## orthorhombic Pb3GeSn2 (Imm2)
RPBE results
density of states within about 0.2 eV of the Fermi level: 0.213 states/eV per atom

## monoclinic Ti2V2Si3Pd (Pm), +2% [001] uniaxial strain
r2SCAN results
density of states within about 0.2 eV of the Fermi level: 0.676 states/eV per atom
energy relative to the unstrained cell: 2.270 meV/atom
uniaxial stress, positive in tension: 2.562 GPa

## rhombohedral copper stannate (CuSnO3) (R32)
vdW-DF-cx results
remark: doubtful: the run may have ended in a false, metastable or unconverged electronic or spin state
density of states within about 0.2 eV of the Fermi level: 0.779 states/eV per atom
largest spin moment on one atom: 0.003 μB

## tetragonal Ti2AgIn (P4mm), +2% [100] uniaxial strain
LDA results
density of states within about 0.2 eV of the Fermi level: 0.886 states/eV per atom
mean Fermi velocity: 2.877 10⁵ m/s
energy relative to the unstrained cell: -3.367 meV/atom
uniaxial stress, positive in tension: -1.823 GPa

## FeCr2Se4 (C2/m), -1.5% biaxial strain in the (010) plane
r2SCAN results
density of states within about 0.2 eV of the Fermi level: 0.833 states/eV per atom
energy relative to the unstrained cell: 4.909 meV/atom
mean in-plane stress, positive in tension: -3.281 GPa

## MoTaS4 (P-6m2), on the lattice of MoReS4
PBE results
density of states within about 0.2 eV of the Fermi level: 0.389 states/eV per atom

## tetragonal ruthenium dioxide (RuO2) (P42/mnm), at 9 gigapascals
LDA results
density of states within about 0.2 eV of the Fermi level: 0.521 states/eV per atom

## cubic InAl (Pm-3m)
SCAN results
density of states within about 0.2 eV of the Fermi level: 0.430 states/eV per atom

## cubic Cu3In (Pm-3m)
r2SCAN results
density of states within about 0.2 eV of the Fermi level: 0.274 states/eV per atom
mean Fermi velocity: 12.24 10⁵ m/s

## rhombohedral Na2Cl3 (R-3c)
WC results
density of states within about 0.2 eV of the Fermi level: 0.762 states/eV per atom

## rock-salt titanium nitride
optB88-vdW results
density of states within about 0.2 eV of the Fermi level: 0.429 states/eV per atom
mean Fermi velocity: 6.915 10⁵ m/s
shear modulus (Hill average): 190.6 GPa
Young's modulus (Hill average): 467.1 GPa
elastic constant C11: 592.0 GPa
elastic constant C12: 128.8 GPa
experiment: shear modulus = 210 GPa (polycrystal, 298 K), Young's modulus = 350 GPa, C11 = 631 GPa (cubic), C12 = 165 GPa (cubic)

## tetragonal LaInSb (I41md)
r2SCAN+rVV10 results
density of states within about 0.2 eV of the Fermi level: 0.359 states/eV per atom

## rhombohedral ZrMoC2 (R-3m)
PBE results
density of states within about 0.2 eV of the Fermi level: 0.330 states/eV per atom
mean Fermi velocity: 4.860 10⁵ m/s

## orthorhombic LiTaS3 (Amm2)
LDA results
density of states within about 0.2 eV of the Fermi level: 0.019 states/eV per atom

## D022 tantalum trialuminide
vdW-DF-C09 results
density of states within about 0.2 eV of the Fermi level: 0.155 states/eV per atom
mean Fermi velocity: 3.441 10⁵ m/s

## HfZrTaS6, sheet, +0.75% biaxial strain in its plane
PBE results
density of states within about 0.2 eV of the Fermi level: 0.345 states/eV per atom
energy relative to the unstrained cell: 1.161 meV/atom
mean in-plane stress, positive in tension: 0.709 N/m

## hexagonal TaInSe2 (P-6m2), applied [0001]–[1-100] shear of +4.5%
PBE results
density of states within about 0.2 eV of the Fermi level: 0.457 states/eV per atom
mean Fermi velocity: 4.466 10⁵ m/s
energy relative to the unstrained cell: 0.578 meV/atom
shear stress: 0.150 GPa

## cubic MgGdFe4 (F-43m)
WC results
remark: not the ground state
density of states within about 0.2 eV of the Fermi level: 1.165 states/eV per atom
spin polarisation near the Fermi level: -24.08 %
largest spin moment on one atom: 6.831 μB

## SnTiMoTe6 (Cm)
revPBE results
density of states within about 0.2 eV of the Fermi level: 0.536 states/eV per atom

## tetragonal BiCoS3 (P4mm)
r2SCAN results
density of states within about 0.2 eV of the Fermi level: 0.761 states/eV per atom

## Ge2Mn2O5 (P-3m1)
vdW-DF results
density of states within about 0.2 eV of the Fermi level: 0.469 states/eV per atom
spin polarisation near the Fermi level: -60.07 %
largest spin moment on one atom: 2.749 μB

## rhombohedral HfMoCN (R3m)
LAK results
density of states within about 0.2 eV of the Fermi level: 0.489 states/eV per atom

## orthorhombic Ni5CoSi2Ge (Amm2)
revPBE results
density of states within about 0.2 eV of the Fermi level: 0.519 states/eV per atom

## monoclinic ZrHf3Si4 (Pm), at 2 gigapascals
PBE results
density of states within about 0.2 eV of the Fermi level: 0.225 states/eV per atom

## δ-WN (P-6m2), +1.6% biaxial strain in the (0001) plane
PBEsol results
density of states within about 0.2 eV of the Fermi level: 0.503 states/eV per atom
mean Fermi velocity: 7.077 10⁵ m/s
mean in-plane stress, positive in tension: 9.988 GPa

## CuCl2 (P4/mmm)
r2SCAN results
remark: doubtful
density of states within about 0.2 eV of the Fermi level: 0.475 states/eV per atom

## hexagonal SnNbTe4 (P-6m2), at 4 gigapascals
r2SCAN+rVV10 results
density of states within about 0.2 eV of the Fermi level: 0.824 states/eV per atom

## TaHfSe2S2, sheet
PBEsol results
density of states within about 0.2 eV of the Fermi level: 0.332 states/eV per atom

## monoclinic Pd3Ni3GeSi2 (Pm)
r2SCAN+rVV10 results
density of states within about 0.2 eV of the Fermi level: 0.233 states/eV per atom

## bcc molybdenum
LDA results
density of states within about 0.2 eV of the Fermi level: 0.614 states/eV per atom
mean Fermi velocity: 8.197 10⁵ m/s

## CaCu5-type LaCo5, -1.5% [1-100] uniaxial strain, lateral dimensions fixed
PBEsol results
density of states within about 0.2 eV of the Fermi level: 1.553 states/eV per atom
spin polarisation near the Fermi level: -78.69 %
largest spin moment on one atom: 1.433 μB
energy relative to the unstrained cell: 1.826 meV/atom
uniaxial stress, positive in tension: -2.884 GPa
experiment: unstrained LaCo5 (P6/mmm): ordered moment = 1.76 μB (for Co, 293 K, time-of-flight neutron powder diffraction)

## trigonal MnCdPI (P3m1), fixed MnNiPI cell
PBEsol results
density of states within about 0.2 eV of the Fermi level: 0.608 states/eV per atom
mean Fermi velocity: 3.027 10⁵ m/s
spin polarisation near the Fermi level: -12.97 %
largest spin moment on one atom: 2.796 μB